Formula; Symmetry; Case; Method; Remark; Result; experiment
GaBNSb; P3m1, #156; neutral missing Ga atom, 36-site supercell; DFT (PBE); -; density of states within about 0.4 eV of the Fermi energy 0.125 states/eV per atom; -
ordered AgBr0.5I0.5; R3m, #160; (11-20) slab, 8.9 Å thick; DFT (PBE); -; calculated electronic band gap 1.76 eV; -
GeSiCSn; P3m1, #156; neutral Ge-on-Si antisite defect, 36-site supercell; DFT (PBE); -; density of states within about 0.4 eV of the Fermi energy 0.085 states/eV per atom; -
1T-HfS2; P-3m1, #164; sheet, number of layers: 3; PBE+D3(BJ); -; ionization potential (IP) 6.31 eV; -
NbVN2; P-6, #174; -; PET-MAD-S 1.6 (machine-learned potential); -; "G_VRH 183.5 GPa; VRH-averaged elastic modulus E 455.5 GPa; c11 525.5 GPa; c12 205.9 GPa; c13 135.8 GPa; c33 635.5 GPa"; -
Al3PAs2; P3m1, #156; (11-20) slab, 6.0 Å thick; HSEsol; -; electron affinity (EA) 4.98 eV; -
YNbO4; P2/c, #13; -; DFT (r2SCAN); -; "calculated max. energy gap near EF 3.880 eV; calculated energy gap between occupied and unoccupied states 3.880 eV"; YNbO4 (monoclinic fergusonite, C2/c): band gap 4.55 eV (powder, UV-vis diffuse reflectance)
wurtzite AlN; -; (10-10) slab, 10.8 Å thick; DFT (LDA); doubtful: it includes the strain energy of another functional's geometry; surface energy 2.41 J/m^2; -